DFT results

vdW-DF predicts that zirconium disulfide (R-3m) (remark: without LO-TO splitting) has a maximum zone-center phonon frequency (no LO-TO splitting) of 309 1/cm. Experimentally, ZrS2 (P-3m1) has a highest zone-centre phonon of 335 cm⁻¹ (Raman at room temperature).
GGA-PBEsol gives Hg2MgO3 (Pmm2) (remark: without LO-TO splitting) a maximum zone-center phonon frequency (no LO-TO splitting) of 556 1/cm.
GGA-PBEsol gives Tl2CaI4 (C2/m) (at 1 GPa) (remark: without LO-TO splitting) a maximum zone-center phonon frequency (no LO-TO splitting) of 190 1/cm.
GGA-PBEsol predicts that K2CaH3F (Immm) (+1% biaxial strain in the (001) plane, other dimensions held) (remark: without LO-TO splitting) has a maximum zone-center phonon frequency (no LO-TO splitting) of 1226 1/cm.
GFN1-xTB (tight binding) gives ReMo3Se8 (P-6m2) (remark: doubtful: it relaxed to a cell whose proportions differ from the given one's by over 8%; without LO-TO splitting) a maximum zone-center phonon frequency (no LO-TO splitting) of 291 1/cm.
AM05 predicts that ZrRuFePb (F-43m) (remark: without LO-TO splitting) has a maximum zone-center phonon frequency (no LO-TO splitting) of 209 1/cm.
MACE-MPA-0 (machine-learned potential) predicts that ordered InP0.4As0.6 (I-4m2) (remark: without LO-TO splitting) has a maximum zone-center phonon frequency (no LO-TO splitting) of 310 1/cm.
r²SCAN predicts that Ga2NiHf6 (P-62m) (remark: without LO-TO splitting) has a maximum zone-center phonon frequency (no LO-TO splitting) of 222 1/cm.